DFT results

Compound & Theory & Computed widest band gap in the vicinity of the Fermi level [eV] & Computed energy separation between the highest filled and lowest empty states [eV] & experimental value \\
\hline
M-NbO$_4$Y & HSE06@PBE & 5.653 & 5.653 & band gap 4.56 eV (monoclinic fergusonite, powder, 300 K, diffuse reflectance) \\